First-principles data

Ag3Al5 (Pmm2)
functional: PET-MAD-S 1.6 (machine-learned potential)
remark: without LO-TO splitting
ω_max(Γ): 314 cm⁻¹

Ca2ZrSnN4 (P2/m), at 6 GPa
functional: HSE12s
remark: without LO-TO splitting
ω_max(Γ): 674 cm⁻¹

Ba2TcH7 (Cm), sheared by +2.25% between the [001] and [010] axes
functional: PET-OMat-S+D3(BJ) (machine-learned potential)
remark: without LO-TO splitting
ω_max(Γ): 1921 cm⁻¹

NaLaSe2 (R-3m)
functional: DFT (PBEsol)
remark: without LO-TO splitting
ω_max(Γ): 177 cm⁻¹

KSnO3 (P4mm)
functional: SevenNet-0 (machine-learned potential)
remark: without LO-TO splitting
ω_max(Γ): 555 cm⁻¹

Sc2SbBi (P63/mmc), at 2 GPa
functional: HSE06 hybrid DFT
remark: without LO-TO splitting
ω_max(Γ): 269 cm⁻¹

Ca4HgO5 (I4/m), with the lattice vectors of Cd4HgO5
functional: DFT (PBEsol)
remark: without LO-TO splitting
ω_max(Γ): 409 cm⁻¹

Zr3TeSe5 (P31m), with the lattice vectors of Ti3TeSe5
functional: r²SCAN+D3(BJ)
remark: without LO-TO splitting
ω_max(Γ): 280 cm⁻¹

Mo3WO12 (Cm), at 4 GPa
functional: DFT (PBEsol)
remark: without LO-TO splitting
ω_max(Γ): 1034 cm⁻¹

cubic perovskite SrFeO3 (Pm-3m), +3% biaxial strain in the (110) plane, other dimensions held
functional: r2SCAN meta-GGA
remark: without LO-TO splitting
ω_max(Γ): 494 cm⁻¹
observed: unstrained SrFeO3 (cubic perovskite, Pm-3m): highest zone-centre phonon = 559 cm⁻¹ (300 K, far-infrared ellipsometry)

Hf3TiPd2 (P4mm), -0.8% biaxial strain in the (001) plane
functional: DFT (PBEsol)
remark: without LO-TO splitting
ω_max(Γ): 261 cm⁻¹

TiMo (Imma)
functional: r2SCAN meta-GGA
remark: without LO-TO splitting
ω_max(Γ): 269 cm⁻¹